First-principles data

Task: estimate the HISS result for an orthorhombic ordered CoNiGe<sub>0.5</sub>Si<sub>1.5</sub>(110) slab (space group No. 42) (8.8 Å thick film).
Answer: net magnetization 0.28 μ_B/atom

Q: What does rVV10 give for a sheet of VTe4 (space group P4/nbm) (1 layer)?
A: The net magnetization is 0.23 μ_B/atom.

Task: estimate the HSE12s result for a cubic Cs<sub>2</sub>TlMnCl<sub>6</sub>(110) slab (space group No. 225) (11.2 Å thick film).
Answer: net magnetization 0.40 μ_B/atom

Task: estimate the HSE06 hybrid DFT result for a cubic V<sub>4</sub>AlSe<sub>8</sub>(001) slab (space group No. 216) (10.1 Å thick film).
Answer: net magnetization 0.54 μ_B/atom

Task: estimate the HISS result for Rh2NiAl (space group Fm-3m).
Answer: net magnetization 0.61 μ_B/atom

Q: What does DFT (PBEsol) give for orthorhombic Ti<sub>2</sub>TaAlIr<sub>4</sub>Co<sub>8</sub> (space group No. 42)?
A: The net magnetization is 0.16 μ_B/atom.

Q: What does DFT (PBEsol) give for the (110) surface of Hf5Mn4Ru (space group P4/mmm) (6.7 Å film)?
A: The net magnetization is 0.66 μ_B/atom.

Q: What does r2SCAN meta-GGA give for a (101) slab of CoIn<sub>2</sub> (t ≈ 8 Å, outermost Co atoms replaced with Fe)?
A: The net magnetization is 0.55 μ_B/atom.

Task: estimate the DFT (PBEsol) result for a (100) slab of Fe<sub>10</sub>Si (t ≈ 10 Å, outermost Fe atoms replaced with Co).
Answer: net magnetization 2.05 μ_B/atom

Task: estimate the DFT (PBEsol) result for a (100) slab of YMnFeGe<sub>2</sub> (t ≈ 8 Å, outermost Mn atoms replaced with Re).
Answer: net magnetization 0.42 μ_B/atom

Task: estimate the SOGGA result for a trigonal Ru<sub>2</sub>CoAl<sub>3</sub>(11-20) slab (space group No. 164) (10.4 Å thick film).
Answer: net magnetization 0.10 μ_B/atom

Q: What does r2SCAN meta-GGA give for a triclinic Mn<sub>2</sub>CuAs<sub>2</sub>O<sub>8</sub>(001) slab (space group No. 2) (6.2 Å thick film)?
A: The net magnetization is 0.85 μ_B/atom.

Task: estimate the HSEsol result for a triclinic CuTa<sub>2</sub>O<sub>6</sub>(100) slab (space group No. 2) (14.6 Å thick film) (remark: not the ground state).
Answer: net magnetization 0.11 μ_B/atom

Q: What does DFT (PBEsol) give for tetragonal Tb<sub>2</sub>Pd<sub>2</sub>In (space group No. 127)?
A: The net magnetization is 2.37 μ_B/atom.
Measurements on it find a saturation moment per atom of 3.82 μB (in a saturating field, 2 K, magnetisation up to 14 T along the easy c axis).

Q: What does DFT (PBEsol) give for a tetragonal Co<sub>4</sub>Pt<sub>3</sub>(100) slab (space group No. 139) (5.3 Å thick film) (remark: doubtful: the cells may differ in a second way, such as a distortion that only some of them made, so their differences needn't come from the stated change)?
A: The net magnetization is 1.20 μ_B/atom.

Q: What does r2SCAN meta-GGA give for a tetragonal SrMnSi(100) slab (space group No. 129) (3.9 Å thick film)?
A: The net magnetization is 0.92 μ_B/atom.

Q: What does GAM give for monoclinic CaCu<sub>3</sub>Si<sub>2</sub>Ge<sub>2</sub>O<sub>12</sub> (space group No. 12)?
A: The net magnetization is 0.15 μ_B/atom.

Task: estimate the r2SCAN meta-GGA result for monoclinic Pt<sub>6</sub>Ni<sub>2</sub>Al (space group No. 12).
Answer: net magnetization 0.28 μ_B/atom

Q: What does DFT-LDA give for tetragonal Mg<sub>2</sub>TiAu<sub>3</sub> (space group No. 123)?
A: The net magnetization is 0.12 μ_B/atom.

Task: estimate the rSCAN result for cubic Co<sub>6</sub>BSn<sub>2</sub> (space group No. 225) (remark: doubtful: the run may have ended in a false, metastable or unconverged electronic or spin state).
Answer: net magnetization 0.72 μ_B/atom

Task: estimate the HSE06 hybrid DFT result for the (10-10) surface of UHg2 (space group P6/mmm) (13.2 Å film).
Answer: net magnetization 1.18 μ_B/atom

Task: estimate the HISS result for tetragonal Nb<sub>2</sub>MnSi<sub>2</sub> (space group No. 127) (remark: not the ground state).
Answer: net magnetization 0.63 μ_B/atom

Task: estimate the HSE06 hybrid DFT result for a (10-10) slab of FePt<sub>2</sub> (t ≈ 15 Å, outermost Fe atoms replaced with Os).
Answer: net magnetization 1.30 μ_B/atom

Q: What does r2SCAN meta-GGA give for a rhombohedral Co<sub>4</sub>Pd(11-20) slab (space group No. 166) (6.3 Å thick film)?
A: The net magnetization is 1.60 μ_B/atom.